Calculated properties

SevenNet-0 (machine-learned potential) predicts that Ni (Fd-3m) (at 4.5 GPa) has a V/N of 10.3 Å³/atom. Experimentally, Ni (Fm-3m) at ambient pressure has a volume of 10.94 Å³/atom (293 K, diffraction).
SevenNet-0 (machine-learned potential) predicts that SnHf$_{3}$O$_{8}$ (P3m1, No. 156) (+0.8% (0001) biaxial strain) has a V/N of 30.4 Å³/atom.
DFT-LDA predicts that In$_{2}$B$_{2}$N$_{3}$P (Pmm2, No. 25) has a V/N of 14.4 Å³/atom.
DFT (PBEsol) gives 2H delafossite copper aluminum oxide a V/N of 9.9 Å³/atom. Measurements on it find a volume of 9.99 Å³/atom (diffraction).
r2SCAN+rVV10 predicts that WMoS2Te2 (P-6m2) has a V/N of 21.6 Å³/atom.
PET-OMat-S (machine-learned potential) gives zinc-blende titanium carbide (F$\bar{4}$3m, No. 216) a V/N of 13.3 Å³/atom. In the lab, TiC (Fm-3m) shows a volume of 10.13 Å³/atom (diffraction).
DFT (PBEsol) gives ScInN$_{2}$ (P4/mmm, No. 123) a V/N of 11.9 Å³/atom.
PBE+D3 predicts that indium antimonide (InSb) (under uniaxial strain of -2% in the [110] direction) has a V/N of 35.6 Å³/atom. In the lab, unstrained InSb (F-43m) shows a volume of 34.12 Å³/atom (diffraction).